Simulation summary

[DFT (PBE)] ordered PbZr₀.₅Ti₀.₅O₃ (space group P4/mmm), initialized in the P4/mmm phase (remark: without LO-TO splitting): highest-frequency Γ mode without LO–TO splitting = 762 cm-1
[PET-OMat-S (machine-learned potential)] PbSiGe2 (space group P3m1) (remark: without LO-TO splitting): highest-frequency Γ mode without LO–TO splitting = 340 cm-1
[MACE-MPA-0 (machine-learned potential)] 4H-Ge (space group P63/mmc) (remark: without LO-TO splitting): highest-frequency Γ mode without LO–TO splitting = 275 cm-1; vs experimental value: Ge (diamond, Fd-3m): highest zone-centre phonon 300.6 cm⁻¹ (Raman)
[PBE+D3] PbGeC2 (space group P-4m2), +2% uniaxial strain along [110], other dimensions held (remark: without LO-TO splitting): highest-frequency Γ mode without LO–TO splitting = 601 cm-1
[SCAN] rocksalt NbC (space group Fm-3m), biaxially strained by +1.6% in the (001) plane (remark: without LO-TO splitting): highest-frequency Γ mode without LO–TO splitting = 527 cm-1; vs experimental value: unstrained NbC (Fm-3m): zone-centre TO phonon 17 THz (zone-centre optical mode, TO and LO not distinguished)
[DFT (PBEsol)] B1 CaTe (remark: without LO-TO splitting): highest-frequency Γ mode without LO–TO splitting = 162 cm-1
[PET-MAD-S 1.6 (machine-learned potential)] LaAuGa₃ (space group I-4m2) (remark: without LO-TO splitting): highest-frequency Γ mode without LO–TO splitting = 221 cm-1
[PBE+D3(BJ)] ordered W₀.₅Mo₀.₅Se₂ (space group P-6m2), biaxially strained by +1.5% in the (0001) plane (remark: without LO-TO splitting): highest-frequency Γ mode without LO–TO splitting = 345 cm-1
[DFT (PBE)] Sc₃BSn (space group Pm-3m) (remark: without LO-TO splitting): highest-frequency Γ mode without LO–TO splitting = 471 cm-1
[SevenNet-0 (machine-learned potential)] ordered Sn₀.₅Ge₀.₂₅Si₀.₂₅O₂ (space group C2) (remark: without LO-TO splitting): highest-frequency Γ mode without LO–TO splitting = 963 cm-1
[DFT (r2SCAN)] YLaAl₂O₆ (space group P-3m1) (remark: without LO-TO splitting): highest-frequency Γ mode without LO–TO splitting = 900 cm-1
[DFT (PBEsol)] ordered Cd₀.₅Zn₀.₅Se (space group R3m) (remark: without LO-TO splitting): highest-frequency Γ mode without LO–TO splitting = 211 cm-1
[PBE+D3(BJ)] Sb₂Se₂Te (space group R-3m), (0001) plane strained biaxially by +2%, remaining dimensions unchanged (remark: without LO-TO splitting): highest-frequency Γ mode without LO–TO splitting = 183 cm-1
[SevenNet-0 (machine-learned potential)] LiFeSb (space group P4/nmm) (remark: without LO-TO splitting): highest-frequency Γ mode without LO–TO splitting = 412 cm-1
[DFT (PBE)] WO₃ (space group Cmcm), +4.5% shear deformation between [001] and [100] (remark: without LO-TO splitting): highest-frequency Γ mode without LO–TO splitting = 968 cm-1
[MACE-MPA-0 (machine-learned potential)] AgAlC2O6 (space group R-3) (remark: without LO-TO splitting): highest-frequency Γ mode without LO–TO splitting = 1377 cm-1
[DFT (PBE)] cubic Li₃Bi (remark: without LO-TO splitting): highest-frequency Γ mode without LO–TO splitting = 309 cm-1
[DFT (LDA)] ordered Si₀.₅Ge₀.₅ (space group Pmm2), biaxially strained by +3% in the (001) plane (remark: without LO-TO splitting): highest-frequency Γ mode without LO–TO splitting = 452 cm-1; vs experimental value: Si0.5Ge0.5 (diamond-type random alloy, Fd-3m): highest zone-centre phonon 490 cm⁻¹ (film, 300 K, Raman scattering)
[PET-OMat-S (machine-learned potential)] diamond (C), biaxially strained by -1% in the (111) plane (remark: without LO-TO splitting): highest-frequency Γ mode without LO–TO splitting = 1279 cm-1; vs experimental value: unstrained C (diamond, Fd-3m): highest zone-centre phonon 1332 cm⁻¹ (single crystal, T2g, Raman)
[PET-MAD-S 1.6 (machine-learned potential)] FeSi-type OsSi (space group P2₁3) (remark: without LO-TO splitting): highest-frequency Γ mode without LO–TO splitting = 466 cm-1
[MACE-MPA-0 (machine-learned potential)] Pb₂TiSnO₆ (space group P4/mmm) (remark: without LO-TO splitting): highest-frequency Γ mode without LO–TO splitting = 725 cm-1
[SevenNet-l3i5 (machine-learned potential)] CoFePtNi (space group Pmmm) (remark: without LO-TO splitting): highest-frequency Γ mode without LO–TO splitting = 256 cm-1
[CHGNet 0.3.0 (machine-learned potential)] PdTe₂ (space group P-3m1), biaxially strained by +2.4% in the (0001) plane (remark: without LO-TO splitting): highest-frequency Γ mode without LO–TO splitting = 145 cm-1
[DFT (r2SCAN)] ordered Ga₀.₅Al₀.₅Bi (space group P-4m2) (remark: without LO-TO splitting): highest-frequency Γ mode without LO–TO splitting = 293 cm-1
[DFT (PBEsol)] hcp Cd (space group P63/mmc), +1.5% uniaxial strain along [11-20] (remark: without LO-TO splitting): highest-frequency Γ mode without LO–TO splitting = 118 cm-1
[DFT (PBEsol)] InAlPAs (space group Pmm2), -3% biaxial strain in the (001) plane (remark: without LO-TO splitting): highest-frequency Γ mode without LO–TO splitting = 416 cm-1
[rigid-ion Morse (force field)] ordered Sn₀.₂₅Ge₀.₅Si₀.₂₅O₂ (space group C2) (remark: without LO-TO splitting): highest-frequency Γ mode without LO–TO splitting = 1061 cm-1
[r²SCAN+D3(BJ)] GaHO₂, 2D sheet (remark: without LO-TO splitting): highest-frequency Γ mode without LO–TO splitting = 2211 cm-1
[PET-OMat-S (machine-learned potential)] SnZnHgTe₃ (space group Imm2) (remark: without LO-TO splitting): highest-frequency Γ mode without LO–TO splitting = 156 cm-1
[MACE-MPA-0 (machine-learned potential)] CuIn₂Te₄ (space group I-4) (remark: without LO-TO splitting): highest-frequency Γ mode without LO–TO splitting = 156 cm-1
[DFT (PBEsol)] ordered Ga₀.₅Al₀.₅N (space group Pmn2₁) (remark: without LO-TO splitting): highest-frequency Γ mode without LO–TO splitting = 714 cm-1
[DFT (PBE)] K4SbTaO6 (space group P3), -3% uniaxial strain along [0001] (remark: without LO-TO splitting): highest-frequency Γ mode without LO–TO splitting = 768 cm-1